First-principles data

Mg2Y3Sc (P4/mmm), uniaxial strain ∥ [100]: +3% by DFT-LDA -> calculated band gap 0.00 eV
Pb2CuAuO4 (P4/mmm) by PBEsol+DMFT -> calculated band gap 0.00 eV
chalcopyrite copper gallium sulfide by evGW@r²SCAN -> calculated band gap 2.06 eV [experimental value: band gap = 2.4 eV]
magnesium cyanamide (R-3m), +2.25% shear deformation between [11-20] and [1-100] by HSE06 hybrid DFT -> calculated band gap 5.11 eV
SrPtCu4 (P-6m2) by TM -> calculated band gap 0.00 eV
Ta2Ru (P-3m1) by GGA-PBEsol -> calculated band gap 0.00 eV
POFCl2 (P2_1/c), at 6 GPa by HSE06+D3(BJ) -> calculated band gap 7.25 eV
RuRhAu2 (I-4m2) by HSE12s -> calculated band gap 0.00 eV
TaRu2Pt (I-4m2) by r²SCAN+rVV10 -> calculated band gap 0.00 eV
AgIr2CuAl4 (P4mm) by HISS -> calculated band gap 0.00 eV
Sr2ScBiO6 (R-3), same cell size and shape as Ba2ScBiO6 by GGA-PBEsol -> calculated band gap 1.85 eV
monoclinic zirconia (P2_1/c), at 5 GPa by r2SCAN meta-GGA -> calculated band gap 4.32 eV [experimental value: ZrO2 (P21/c) at ambient pressure: band gap = 5.5 eV]